DFT results

Calculations on the (001) surface of MoNiP [Pnma] (10.4 Å film) with DFT (PBEsol) yield a vacuum work function of 4.13 eV.
With SevenNet-0 (machine-learned potential), we obtain for C1b MnRhSb a mean atomic volume of 19.0 Å³ per atom. As measured, it has a volume of 19.34 Å³/atom (diffraction).
Calculations on an ordered La2Br2.5Cl0.5(010) slab [No. 12] (6.0 Å film) with WC yield a vacuum work function of 2.48 eV.
With HSE06 hybrid DFT, we obtain for a Hg atom occupying an Al lattice site (HgAl) in Mg-Zn-Al compound Mg3ZnAl3 [No. 176] (1 in 12) (remark: doubtful) a DOS near E_F (about ±0.4 eV) of 0.310 states/eV per atom.
Calculations on an As atom occupying a S lattice site (AsS) (site 3 of 8) in niobium tungsten sulfide NbWS4 [No. 160] (1 in 24) with r2SCAN meta-GGA yield a DOS near E_F (about ±0.4 eV) of 0.375 states/eV per atom.
With DFT (PBEsol), we obtain for Ca2WSeO8 [P2/c] a calculated E_gap of 3.70 eV.
With r2SCAN+SOC, we obtain for a (10-10)-oriented surface of silver chromium telluride AgCrTe2 [No. 166] (3.4 Å film) a γ_surf of 0.52 J/m².
Calculations on a neutral Ca vacancy in CaMnAsH [P4/nmm] (32-atom cell) with DFT-LDA yield a DOS near E_F (about ±0.4 eV) of 0.588 states/eV per atom, a spin polarization P close to the Fermi level of -3.03 %, a total spin magnetic moment of the cell of 27.54 Bohr magnetons and a highest spin moment of any atom of 3.696 Bohr magnetons.
Calculations on SrNi2As2O8 [No. 148] with SOGGA yield a highest spin moment of any atom of 1.557 Bohr magnetons.
Calculations on BeHgS2 [I-42d] with MACE-MPA-0+D3(BJ) (machine-learned potential) yield a softest optical mode frequency at q = 0 (negative if unstable) of 49.77 cm^-1.
With LDA+U, we obtain for a (11-20)-oriented surface of cobalt osmium fluoride CoOsF6 [No. 148] (5.2 Å film) a highest spin moment of any atom of 2.799 Bohr magnetons.
With rev-vdW-DF2, we obtain for ordered Sb2Se0.5STe1.5 [No. 8] an electron effective mass of 0.19 m₀.
With PET-OMAD-S (machine-learned potential), we obtain for the rubidium beryllium chloride RbBeCl3 [No. 36] a softest optical mode frequency at q = 0 (negative if unstable) of 31.24 cm^-1.
With rev-vdW-DF2, we obtain for a (001) film of MoNiB2 (about 13 Å thick (on the ordered crystal's own axes)) a DOS near E_F (about ±0.2 eV) of 0.322 states/eV per atom.
With r2SCAN meta-GGA, we obtain for a (010)-oriented surface of zinc titanium oxide ZnTiO3 [No. 2] (9.7 Å film) a calculated E_g^dir of 3.642 eV. Experimentally, bulk ZnTiO3 (R-3) has a band gap of 3.1 eV.
With HSE06 hybrid DFT, we obtain for a neutral vacancy on the Sn sublattice (VSn) (site 1 of 2) in ordered Hf0.5Zr0.5SnS4 [No. 119] (24-atom cell) an average displacement of first-nearest-neighbor atoms away from the defect site of 0.110 angstrom and a maximum displacement of a host atom from its unrelaxed position of 0.373 angstrom.
With M08-SO, we obtain for Ag3VSSe3 [No. 160] a calculated largest gap near E_F of 4.201 eV and a calculated HOMO-LUMO energy gap ΔE_HL of 4.201 eV.
With HSE06 hybrid DFT, we obtain for a neutral vacancy on the Al sublattice (VAl) in La-In-Al compound LaInAl [No. 62] (24-atom cell, from the pure elements) (remark: doubtful: it includes the strain energy of another functional's geometry) a formation energy E_f of 1.38 eV.
Calculations on Na2CdSiSe4 [No. 82] with DFT (PBEsol) yield a softest optical mode frequency at q = 0 (negative if unstable) of 38.06 cm^-1.
With DFT (PBEsol), we obtain for a (001)-oriented surface of Cr-Al compound CrAl8 [No. 139] (3.9 Å film) a highest spin moment of any atom of 2.985 Bohr magnetons.
Calculations on GeGaSbSe [No. 156] with optB86b-vdW (remark: doubtful: it relaxed to a cell whose proportions differ from the given one's by over 8%) yield a softest optical mode frequency at q = 0 (negative if unstable) of 48.04 cm^-1.
With DFT (PBEsol), we obtain for Nb6NiCu [I4/mmm] a bulk modulus B of 185 GPa.
Calculations on the (010) surface of Ga2SSe2 [Cm] (9.4 Å film) with r2SCAN meta-GGA yield a γ_surf of 0.38 J/m².
Calculations on a (110)-oriented surface of Rh-Cu-Zn compound RhCu4Zn5 [No. 123] (4.2 Å film) with HSE06 hybrid DFT (remark: doubtful) yield a DOS near E_F (about ±0.2 eV) of 0.344 states/eV per atom.
Calculations on a Zr atom occupying a Hf lattice site (ZrHf) in Sc-Hf-Co-Zn compound ScHfCoZn [No. 99] (12.5% Zr) with r2SCAN meta-GGA yield a DOS near E_F (about ±0.4 eV) of 0.553 states/eV per atom and a spin polarization P close to the Fermi level of 16.39 %.
With HSEsol, we obtain for a (010)-oriented surface of aluminum niobium oxide AlNbO4 [No. 18] (4.9 Å film) a VBM depth below vacuum of 7.66 eV.
With r2SCAN meta-GGA, we obtain for a neutral vacancy on the Hf sublattice (VHf) in cobalt hafnium zirconium silicide Co6Hf2ZrSi6 [No. 12] (30-atom cell) an average displacement of first-nearest-neighbor atoms away from the defect site of -0.002 angstrom and a maximum displacement of a host atom from its unrelaxed position of 0.079 angstrom.
With DFT (PBEsol), we obtain for the (100) surface of Ni2CuIn [I-4m2] (7.5 Å film) a vacuum work function of 4.58 eV.
With PET-OMat-S (machine-learned potential), we obtain for the Co-Ni-Pt-Cu compound Co4NiPt4Cu [No. 8] a Hill-averaged shear modulus G_H of 69.80 GPa, an E_VRH of 187.6 GPa, a Γ-point frequency of the computational cell's topmost phonon branch of 255.8 cm^-1, an E_mix (ref. Co4Ni5Cu and Co4Pt5Cu, both Cm) of -14.80 meV/atom, a Poisson's ratio (Voigt–Reuss–Hill average) of 0.344 and a longitudinal wave speed c_L in a polycrystal of 4.514 km/s.
Calculations on the (11-20) surface of CoAuIn3 [P3m1] (6.7 Å film) with optB88-vdW yield a vacuum work function of 4.34 eV.
With HISS, we obtain for Ba2CuP2O8 [No. 12] (remark: not the ground state) a highest spin moment of any atom of 0.800 Bohr magnetons.
Calculations on the radium scandium tungsten oxide Ra2ScWO6 [No. 225] with HSE06 hybrid DFT yield a DOS near E_F (about ±0.4 eV) of 0.249 states/eV per atom.